First-principles data

compound, symmetry, system, method, V/N [Å³ per atom], measured
zinc blende SiGe, -, under biaxial strain of -1% in the (110) plane, r2SCAN, 21.0, -
lead zirconium oxide (PbZrO₃), P2₁/m, at 16 GPa, BLYP, 13.2, "PbZrO3 (Pbam) at ambient pressure: volume = 14.27 Å³/atom (100 K, diffraction)"
yttrium silver silicide (Y₂AgSi), Fm3̄m, -, rSCAN, 22.5, -
AlGaIn₂Sb₃As, P1, -, HSE06, 30.2, -